Ni5Ti in Cmmm, #65 by DFT-HSE06 -> formation energy -0.17 eV/atom
TlHSiF6 in P1, #1 by DD-r²SCANH -> calculated Eg^dir 9.782 eV
ScPt2Zn3 in P6/mmm, +1% biaxial strain in the (0001) plane by DFT-r2SCAN -> lowest optical phonon frequency at Γ (imaginary shown as negative) 48.74 cm^-1
ordered Cs1.5Rb0.5NiO2 in Amm2, #38 by DFT-PBEsol -> formation energy -1.13 eV/atom
Mg2BaP2 in I4/mmm, #139 by DFT-r2SCAN -> mass per unit volume 3.413 g/cm^3, avg. NN distance rNN 2.772 Å, a-axis length 4.238 Å, length of lattice vector c 13.43 Å, mean bond length between the P site and its 4 nearest neighbours 2.580 Å
SnB2TiS6 in R-3, #148, -0.5% biaxial strain parallel to (0001) by DFT (LDA) -> lowest optical phonon frequency at Γ (imaginary shown as negative) 40.40 cm^-1
CdY2Ag in Fm-3m by DFT-r2SCAN -> formation energy -0.37 eV/atom
TiCo4Au in F-43m by DFT-PBEsol (remark: doubtful) -> bulk modulus B 202 GPa
ScBaLiSb2 in I-4m2, #119 by DFT-PBEsol -> C44 21.81 GPa, Poisson's ratio νH in the Hill approximation 0.272, longitudinal sound speed in the polycrystalline material 3.562 km s⁻¹, vt (polycrystal) 1.993 km s⁻¹, θD from elastic constants 215.7 K
MoTa2Nb in Fm-3m, #225, at the lattice parameters of NbW2Mo by rev-vdW-DF2 -> DOS within ~0.2 eV of EF 1.015 states/eV per atom, mean carrier speed at the Fermi energy 6.303 10⁵ m/s
Ga2MgSiN4 in I-42m, #121 by evGW@r²SCAN -> calculated Eg^dir 5.112 eV
ordered Sn0.25Ge0.75S2 in C2/m, #12 by PET-MAD-S 1.6+D3(BJ) (machine-learned potential) -> bulk modulus B 49 GPa
B3As2Sb in I-4m2, +6.75% shear strain between [001] and [110] by HSE03 -> calculated Eg^dir 1.175 eV
ZnMg2STe2 in Imm2, #44 by MS2 -> conduction-band effective mass 0.22 m0
Ca2SnP2 in Cmc21 by PBEsol+D3(BJ) -> hole effective mass mh* harmonically averaged over directions 0.501 m0
Ag2PdZr in I4/mmm, #139 by SevenNet-l3i5 (machine-learned potential) -> C44 50.41 GPa, Poisson's ratio νH in the Hill approximation 0.370, longitudinal sound speed in the polycrystalline material 4.194 km s⁻¹, vt (polycrystal) 1.907 km s⁻¹, θD from elastic constants 243.6 K
CuScSi in P63/mmc, #194, -0.8% biaxial strain parallel to (0001) by DFT (LDA) -> average volume per atom 14.9 Å³ per atom
In2Ni2BiSb in P-4m2 by HSEsol -> average volume per atom 20.0 Å³ per atom
Ga6ZnIn in P4/mmm, #123 by DFT-r2SCAN -> mass per unit volume 6.715 g/cm^3, avg. NN distance rNN 2.880 Å, a-axis length 4.073 Å, length of lattice vector c 8.925 Å, mean bond length between the In site and its 12 nearest neighbours 3.063 Å
CsRbGeBr2Cl2 in I4mm by SCAN (remark: doubtful: it includes the strain energy of another functional's geometry) -> CsRbGeBr4–CsRbGeCl4 mixing energy (I4mm endmembers as reference) 21.86 meV per atom
Mg2Zr3O8 in C2/m by SevenNet-0 (machine-learned potential) -> average volume per atom 13.4 Å³ per atom
AlGa2BAs4 in R3m, #160 by DFT-HSE06 (remark: doubtful: it includes the strain energy of another functional's geometry) -> formation energy -0.25 eV/atom
Pt2Mn in Immm, #71 by r²SCAN+rVV10 (remark: not the ground state) -> net magnetic moment μ 1.38 Bohr magnetons per atom
Ta3Ti2CN4 in P3m1 by DFT-PBEsol -> bulk modulus B 308 GPa
Al3Hg3Sb3SO2 in Cm, #8 by r²SCAN+D3(BJ) -> formation energy -0.53 eV/atom
Nb2Mn in I4/mmm by PBEsol+DMFT -> maximum long-time d-shell magnetic moment in the paramagnetic phase 0.183 Bohr magnetons, highest instantaneous on-site magnetic moment of the d electrons 1.907 Bohr magnetons, mass enhancement m*/m 1.218
orthorhombic BaSi2, +0.8% biaxial strain parallel to (010) by DFT-r2SCAN -> lowest optical phonon frequency at Γ (imaginary shown as negative) 53.57 cm^-1
HfSe2 in R-3m, #166, 1 GPa by rev-vdW-DF2 -> calculated Eg^dir 1.385 eV [expt.: HfSe2 (1T, P-3m1) at ambient pressure: smallest direct gap = 2.02 eV (reflectivity)]
ZnCd2SeS2 in Cmc21, #36 by r²SCAN+D4 (remark: doubtful: it includes the strain energy of another functional's geometry) -> formation energy -0.84 eV/atom
SnSi5 in C2/m, #12 by DFT-PBEsol -> average volume per atom 22.1 Å³ per atom
Mg3Sr5Ge4 in P-43m, #215 by DFT-PBEsol -> average volume per atom 30.3 Å³ per atom
D022 TaAl3 in I4/mmm, +2% biaxial strain in the (001) plane by BEEF-vdW (remark: without LO-TO splitting) -> highest optical phonon frequency at Γ 325 cm^-1